First-principles data

L12 AuCu₃ in Pm3̄m, (001) biaxial strain, ε = +0.8%
functional: PBE
calculated bandgap: 0.00 eV
lab value: unstrained AuCu3 (Pm-3m): band gap 0 eV (a metal, no gap)

monoclinic Ge₂SiN₄ in P2₁/m, (010) biaxial strain, ε = -0.8%
functional: PBE0@PBE
calculated bandgap: 4.85 eV

rhombohedral Al₂O₃ in R3̄
functional: HSE06
calculated bandgap: 7.77 eV
lab value: Al2O3 (phase not stated): band gap 9.0 eV (bulk)

cubic TiCoMoAl in F4̄3m, in the TiWMoAl lattice
functional: PBEsol
calculated bandgap: 0.00 eV

orthorhombic HfWV₂O₈ in Cmmm, magnetic ordering: ferromagnetic
functional: PBE
calculated bandgap: 0.00 eV

SnGe7Si4 in P3m1, +3% biaxial strain in the (0001) plane
functional: PBEsol
calculated bandgap: 0.00 eV

Ga2Al2AsP3 in Fmm2, +2% uniaxial strain along [010], other dimensions held
functional: GW (G0W0@PBE)
calculated bandgap: 1.94 eV

cubic Ge in Ia3̄
functional: revPBE
calculated bandgap: 0.00 eV

CdTe, (001) biaxial strain, ε = -1.2%
functional: B3LYP
calculated bandgap: 1.53 eV
lab value: unstrained CdTe (F-43m): band gap 1.44 eV

cubic CsBr in Fm3̄m, in the CsCl lattice
functional: HSE06@PBE
calculated bandgap: 5.84 eV
lab value: unstrained CsBr (Pm-3m): band gap 7.3 eV

monoclinic PtNiGeSi in P2₁, (100) biaxial strain, ε = +1%
functional: WC
calculated bandgap: 0.00 eV

monoclinic Cd₄SbB₃O₁₀ in Cm, -3% (010) biaxial strain, out-of-plane dimension fixed
functional: HSE06@PBE
calculated bandgap: 2.80 eV

1T-TiTe2 in P-3m1, -1.2% uniaxial strain along [1-100]
functional: revPBE
calculated bandgap: 0.00 eV
lab value: unstrained TiTe2 (P-3m1): band gap 0 eV (metallic, no gap)

Sc4In3N7 in C2/m, +1% uniaxial strain along [010]
functional: optB88-vdW
calculated bandgap: 1.42 eV

Cs₂AgInCl₆ double perovskite in Fm3̄m, +1% [111] uniaxial strain
functional: LDA
calculated bandgap: 0.65 eV

tetragonal Cu₂ZnSnSe₄ in I4̄, in the Cu₂ZnSnS₄ lattice
functional: PBEsol
remark: doubtful: the gap is so narrow that the bands may be crossed or inverted
calculated bandgap: 0.12 eV
lab value: unstrained Cu2ZnSnSe4 (kesterite, I-4): band gap 1.05 eV (300 K, direct)